monoclinic ordered Hg0.25Zn0.75S (space group Pm, monoclinic), +1% biaxial strain in the (010) plane | HSE06@PBE | theoretical lowest direct bandgap: 2.062 eV
orthorhombic strontium bismuth tantalum oxide Sr2BiTaO6 (space group Pmm2, orthorhombic) | TPSS | theoretical lowest direct bandgap: 2.327 eV
Y2HfSiO7 (space group Cm), +0.5% uniaxial strain along [001] | PBE0@PBE | theoretical lowest direct bandgap: 7.352 eV
Ga4Al2P3Sb3 (space group Pm), on the lattice of Ga4Al2P3As3 | GGA-PBE (remark: doubtful: the gap is so narrow that the bands may be crossed or inverted) | theoretical lowest direct bandgap: 0.042 eV
cubic magnesium oxide MgO (space group Fm-3m, cubic), +0.75% uniaxial strain along [110] | HSE | theoretical lowest direct bandgap: 6.119 eV; vs measured: unstrained MgO (Fm-3m): band gap = 8.0 eV (probably optical gap)
trigonal scandium gallium aluminum nitride Sc3Ga2AlN6 (space group P3m1, trigonal), -1.5% biaxial strain in the (0001) plane | HSE | theoretical lowest direct bandgap: 3.809 eV
cubic SnBaO3 (space group Pm-3m, cubic), -0.5% uniaxial strain along [111] | PBE0@PBE | theoretical lowest direct bandgap: 3.739 eV; vs measured: unstrained SnBaO3 (cubic perovskite, Pm-3m): smallest direct gap = 3.57 eV (single crystal, 300 K, STEM-EELS)
tetragonal barium aluminum tantalum oxide Ba2AlTaO6 (space group P4/mmm, tetragonal), on the lattice of Sr2AlTaO6 | HSE06@PBE | theoretical lowest direct bandgap: 3.019 eV
cubic calcium magnesium iron hydride CaMgFeH6 (space group F-43m, cubic), -1.5% biaxial strain in the (110) plane | GW (G0W0 from PBE) | theoretical lowest direct bandgap: 2.649 eV
trigonal AlScBN3 (space group P3m1, trigonal) | HSEsol | theoretical lowest direct bandgap: 4.012 eV
AgInPCl (space group P3m1), +4.5% biaxial strain in the (10-10) plane | HSE06@PBE | theoretical lowest direct bandgap: 1.321 eV
monoclinic TaY2NO8 (space group Cm, monoclinic) | HSEsol | theoretical lowest direct bandgap: 1.047 eV
GeO, sheet | HSE06@PBE | theoretical lowest direct bandgap: 3.754 eV
cubic CdTe, +0.5% uniaxial strain along [001] | HSE | theoretical lowest direct bandgap: 1.156 eV; vs measured: unstrained CdTe (zinc blende, F-43m): band gap = 1.5 eV (300 K, photoreflectance)
monoclinic InKP2S7 (space group C2, monoclinic), -2.25% biaxial strain in the (001) plane, other dimensions held | GGA-PBEsol | theoretical lowest direct bandgap: 1.982 eV
tetragonal ordered Sc0.5In0.5N (space group P4/mmm, tetragonal) | r²SCAN | theoretical lowest direct bandgap: 1.315 eV